* tetragonal Rb2BiInBr6 (I4/m, no. 87): TASK calculated offset of the lowest direct gap above the band gap from the TASK meta-GGA 0.00 eV
* orthorhombic Li2Be(CN2)2 (Ccce, no. 68): HSE06 total magnetic moment per atom 0.00 μB per atom
* tetragonal SrTl2Pb (P4/mmm, no. 123), wavelength: 532, thickness: 10: PBEsol, for the best-conducting or the mean polarisation ħω_p of the lowest plasmon (most conductive polarisation or polarisation average) 10.36 eV
* SrPaN2 (P63/mmc): linear response in PBEsol electron-phonon coupling constant λ 0.30
* monoclinic WO3 (C2, no. 5): r²SCAN+U cell volume per atom 13.9 Å^3/atom; vs measured: WO3 (P21/c): volume 13.22 Å³/atom (diffraction)
* orthorhombic KLiPdSb2 (Cmcm, no. 63): r²SCAN+rVV10 total magnetic moment per atom 0.00 μB per atom
* orthorhombic YHO (Pnma, no. 62): r²SCAN+D4 mass per unit volume 4.73 g cm⁻³, energy relative to competing phases -26 meV/atom
* cubic Ti3SnO (Pm-3m, no. 221): r²SCAN total magnetic moment per atom 0.67 μB per atom